Calculations on the (001) surface of FeB-type TiSi in Pnma (5.0 Å film) with RPBE yield an E<sub>vac</sub> − E<sub>F</sub> of 4.2 eV.
Calculations on a freestanding sheet of In<sub>3</sub>Ga<sub>3</sub>S<sub>3</sub>Te<sub>2</sub>Se with DFT (PBEsol) yield a formation energy of -0.4 eV/atom.
Calculations on a neutral In-on-Al antisite (site 2 of 2) in InGaAl2Se6 in R3 (40-atom cell) with LAK (remark: doubtful: the average over energy may be far from the value at the Fermi level itself, and can even change the other way) yield a density of states within about 0.4 eV of the Fermi energy of 0.004 states/eV per atom.
With DFT (PBE), we obtain for MoAl<sub>12</sub> (001) in #204 (3.8 Å film) an E<sub>vac</sub> − E<sub>F</sub> of 4.2 eV.
With revPBE, we obtain for ZrGeSi<sub>4</sub>N<sub>8</sub> in #6 (remark: doubtful: it includes the strain energy of another functional's geometry) a formation energy of -0.8 eV/atom.
Calculations on Te incorporated on the P sublattice (TeP) in murashkoite (FeP) (under +4.5% of biaxial strain in the (001) plane, 1 in 16) with DFT (PBEsol) yield a substitutional energy of 2.0 eV.
With DFT-LDA, we obtain for Mg incorporated on the Cu sublattice (MgCu) (12-fold site) in cuprostibite (Cu<sub>2</sub>Sb) (1 in 16) a density of states within about 0.4 eV of the Fermi energy of 0.292 states/eV per atom.
With DFT (PBE), we obtain for BN in #216 a relative permittivity ε<sub>r</sub> (electronic contribution, averaged over directions) of 4.614, an orientationally averaged refractive index in the long-wavelength limit of 2.148 and an extraordinary minus ordinary refractive index of 0.000. As measured, it has an electronic permittivity of 4.5 and a refractive index of 2.11 (cubic, at 500 nm, 298 K). As measured, BN (hexagonal layered (hBN), P63/mmc) has a size of the birefringence of 0.9 (single crystal, at 250 nm, optically negative, imaging spectroscopic ellipsometry).
Calculations on RuNiAl<sub>6</sub> (11-20) in #187 (10.4 Å film) with DFT-LDA yield a specific surface energy of 1.4 J m⁻².
With DFT (PBEsol), we obtain for neutral H in an interstitial position (H<sub>i</sub>) in HfTh<sub>3</sub>Pd<sub>12</sub> in #164 (32-atom cell, from the pure elements) a ΔE<sub>f</sub> of 0.5 eV.
Calculations on α-Sr<sub>2</sub>VO<sub>4</sub> (001) (12.6 Å film) with DFT (PBEsol) yield a density of states within about 0.2 eV of the Fermi energy of 0.368 states/eV per atom, a spin polarisation in the vicinity of the Fermi level of 84.17 % and a largest local magnetic moment (spin contribution) of 0.644 μB.
With r2SCAN+rVV10, we obtain for TaZrTeS<sub>3</sub> in #6 a density of states within about 0.4 eV of the Fermi energy of 0.374 states/eV per atom.
Calculations on Ru<sub>2</sub>Rh in #12 with r2SCAN meta-GGA yield a shortest interatomic distance d<sub>min</sub> of 2.629 Å.
Calculations on ordered CuHg<sub>0.5</sub>Zn<sub>0.5</sub> (110) in #47 (6.4 Å film) with DFT (PBEsol) yield a mean distance to the closest neighbouring atom of 2.550 Å, a vertical distance between the film's topmost and bottommost nuclei of 4.783 Å and a shortest interatomic distance d<sub>min</sub> of 2.451 Å.
With MACE-MPA-0 (machine-learned potential), we obtain for A15 Nb<sub>3</sub>Ge in #223 a formation energy of -0.3 eV/atom.
With PW91, we obtain for B33 ZrNi (001) in #63 (10.2 Å film) a density of states within about 0.2 eV of the Fermi energy of 0.862 states/eV per atom.
With HSE06 hybrid DFT, we obtain for Ga incorporated on the W sublattice (GaW) in a sheet of ordered W<sub>0.5</sub>Mo<sub>0.5</sub>S<sub>2</sub> (16.7% Ga) an ionisation energy of 6.1 eV.
With DFT (PBEsol), we obtain for NiAl<sub>2</sub> (001) in #71 (12.0 Å film) an E<sub>vac</sub> − E<sub>F</sub> of 4.2 eV.
Calculations on low quartz (SiO<sub>2</sub>) with DFT (PBE) yield a cell parameter a of 5.029 Å, a cell length c of 5.518 Å, a density of 2.476 g/cm3, a mean distance to the closest neighbouring atom of 1.625 Å and a mean interatomic distance between silicon and its 4 nearest neighbouring atoms of 1.627 Å. In experiments on SiO2 (P3121), a = 4.913, c = 5.405 Å (low quartz (α quartz)) and the density is 2.65 g/cm³ (α-quartz (low quartz)).
Calculations on the (010) surface of TiAl in C2/m (4.4 Å film) with PET-OMat-S (machine-learned potential) yield a specific surface energy of 1.8 J m⁻².
Calculations on the (010) surface of TaWSi4 in Cmmm (8.0 Å film) with DFT (PBEsol) yield a density of states within about 0.2 eV of the Fermi energy of 0.382 states/eV per atom.
With r2SCAN meta-GGA, we obtain for pyrite-type PdAs<sub>2</sub> (001) (6.0 Å film) an electron affinity of 4.9 eV.
With PET-OMat-S (machine-learned potential), we obtain for RuCo3Ni2 in P3m1 a bulk modulus of 195 GPa.
Calculations on a neutral N vacancy (VN) (site 3 of 4) in ordered Ga<sub>0.75</sub>Al<sub>0.25</sub>N in #8 (32-atom cell, from the pure elements) with DFT (PBEsol) yield a ΔE<sub>f</sub> of 4.1 eV.
With vdW-DF-cx, we obtain for a sheet of VSe2 in P-3m1 (1 layer) an E<sub>vac</sub> − E<sub>F</sub> of 5.1 eV. As measured, VSe2 (P-3m1) has a work function of 5 eV (film, 1 layer, 300 K, synchrotron photoemission).
Calculations on the (010) facet of sinoite (Si<sub>2</sub>N<sub>2</sub>O) (5.5 Å film) with DFT (PBE) yield an electron affinity of 3.8 eV.
With PET-MAD-S 1.6 (machine-learned potential), we obtain for ordered Ta<sub>0.25</sub>Nb<sub>0.75</sub>S<sub>2</sub> (100) in #65 (4.2 Å film) a specific surface energy of 0.8 J m⁻².
With PW91, we obtain for InSn (010) in #12 (10.1 Å film) a density of states within about 0.2 eV of the Fermi energy of 0.522 states/eV per atom.
Calculations on Ga<sub>6</sub>P<sub>2</sub>As<sub>3</sub>Sb in #8 with GFN1-xTB (tight binding) yield an average volume per atom of 24 A^3/atom.
With DFT (PBE), we obtain for VNiSi (110) in #216 (9.7 Å film) a specific surface energy of 1.9 J m⁻².
Calculations on InAlPBi in #8 with PET-OMat-S+D3(BJ) (machine-learned potential) yield a G<sub>H</sub> of 25.41 GPa, a modulus of elasticity (Hill average) of 65.32 GPa, a ν (Hill average) of 0.285, a longitudinal wave velocity of the polycrystalline aggregate of 3.910 km s⁻¹, a transverse elastic wave velocity in the polycrystal of 2.144 km s⁻¹ and a Debye temperature from elastic wave velocities of 232.5 K.
With DFT (PBE), we obtain for B2 MgAu (110) (20.8 Å film) (remark: doubtful: it includes the strain energy of another functional's geometry) a specific surface energy of 0.8 J m⁻².